[GW (G0W0 from PBE)] antifluorite magnesium silicide: computed direct band gap = 2.440 eV [observed: smallest direct gap 2.27 eV (antifluorite, E0 transition at k = 0, tentative assignment, electroreflectance)]
[GW (G0W0 from PBE)] rock-salt calcium telluride (Fm3̄m), at 0.5 GPa: computed direct band gap = 3.938 eV
[GW (G0W0 from PBEsol)] OsAl₂ (I4/mmm), -0.5% biaxial strain in the (110) plane: computed direct band gap = 1.910 eV
[PBE0] hexagonal cadmium telluride: computed direct band gap = 2.152 eV [observed: CdTe (P63mc): band gap 1.47 eV (film, UV-Vis absorption)]
[DFT (LDA)] hexagonal La2O3 (P-3m1): computed direct band gap = 3.809 eV [observed: La2O3 (C-form, Ia-3): optical gap 5.6 eV (film, onset of strong absorption, UV absorption edge)]
[HSE06@PBE] AlBN₂ (Pm), +3.6% shear strain between [010] and [100]: computed direct band gap = 4.468 eV
[GW (G0W0 from LDA)] InCl (Fm-3m): computed direct band gap = 2.599 eV
[HSE06+D3(BJ)] BAl₃As₄ (R3m): computed direct band gap = 1.091 eV
[DFT (LDA)] GaInN2 (I-42d): computed direct band gap = 0.633 eV [observed: In0.5Ga0.5N (alloy, wurtzite, P63mc): band gap 1.75 eV (film, 295 K, optical absorption)]
[WC] hexagonal lanthanum chloride (P6₃/m), -4.5% biaxial strain in the (0001) plane, other dimensions held: computed direct band gap = 3.993 eV [observed: unstrained LaCl3 (P63/m): band gap 7.0 eV]
[DFT (LDA)] MgZn2Te3 (P3m1), on the lattice of MgCd2Te3: computed direct band gap = 0.870 eV
[HSE06@PBE] α-gallium nitride, -2% uniaxial strain along [0001]: computed direct band gap = 3.263 eV [observed: unstrained GaN (P63mc): band gap 3.34 eV]
[LDA (VWN)] GaAl2N3 (P3m1): computed direct band gap = 3.034 eV [observed: GaAl2N3 (alloy, P63mc): band gap 4.87 eV (film, optical transmittance and reflectance)]
[GLLB-SC] zinc-blende SiGe (F4̄3m), +0.5% biaxial strain in the (001) plane: computed direct band gap = 2.164 eV
[HSE06@PBE] lanthanum oxyfluoride (LaOF) (R3̄m), on the lattice of YOF: computed direct band gap = 6.407 eV
[LDA (VWN)] GaBP₂ (P3m1), +2% biaxial strain in the (0001) plane: computed direct band gap = 0.812 eV
[DFT (LDA)] K2Pt (Fm-3m): computed direct band gap = 1.593 eV
[HSE06@PBE] BeZnSeTe (P3m1), +1.5% biaxial strain in the (0001) plane: computed direct band gap = 2.105 eV
[HSE06@PBE] elpasolite cesium sodium bismuth chloride: computed direct band gap = 4.842 eV
[rev-vdW-DF2] alpha-AlF3 (R-3c), at 2.5 GPa: computed direct band gap = 8.135 eV [observed: AlF3 (R-3c) at ambient pressure: band gap 11.0 eV (approximate value)]
[HSE06@PBE] zinc-blende gallium arsenide (F4̄3m), -4.5% biaxial strain in the (001) plane, other dimensions held: computed direct band gap = 1.951 eV [observed: unstrained GaAs (F-43m): band gap 1.43 eV (bulk)]
[PW91] B2AsSb (P-4m2): computed direct band gap = 0.907 eV
[DFT (r2SCAN)] NaYSe₂ (R3̄m), -0.8% biaxial strain in the (0001) plane: computed direct band gap = 3.124 eV
[GW (G0W0 from PBE)] perovskite potassium tantalate, -1.5% uniaxial strain along [001]: computed direct band gap = 3.940 eV [observed: unstrained KTaO3 (Pm-3m): smallest direct gap 4.35 eV (single crystal, spectroscopic ellipsometry)]
[GW (G0W0 from PBE)] rock-salt CaSe (Fm-3m), +1.2% biaxial strain in the (001) plane: computed direct band gap = 4.641 eV [observed: unstrained CaSe (NaCl structure, Fm-3m): smallest direct gap 4.9 eV (2 K, at X)]
[GW (G0W0 from PBE)] ScInYN₃ (P3m1): computed direct band gap = 2.875 eV
[DFT (r2SCAN)] BaAu₂S₂ (I4/mmm): computed direct band gap = 0.458 eV [observed: BaAu2S2 (I41/amd): band gap 2.49 eV]
[DFT (LDA)] cubic boron nitride, +1% biaxial strain in the (001) plane: computed direct band gap = 8.483 eV [observed: BN (hexagonal layered, P63/mmc): smallest direct gap 6.36 eV (film, 300 K, photocurrent excitation spectroscopy)]
[DFT (r2SCAN)] lithium cyanamide (Li₂CN₂) (I4/mmm), +3% biaxial strain in the (001) plane: computed direct band gap = 3.967 eV
[MS2] MgZnO2 (P4/mmm), -1.2% biaxial strain in the (001) plane: computed direct band gap = 3.169 eV [observed: MgZnO2 (alloy, P63mc): band gap 4.5 eV (film)]
[LDA (VWN)] GaBAs₂ (P4̄m2), +2.4% biaxial strain in the (001) plane, other dimensions held: computed direct band gap = 0.581 eV
[LAK] cubic ceria, -1% uniaxial strain along [111]: computed direct band gap = 2.244 eV [observed: unstrained CeO2 (cubic fluorite, Fm-3m): smallest direct gap 3.27 eV (powder, UV-vis absorption)]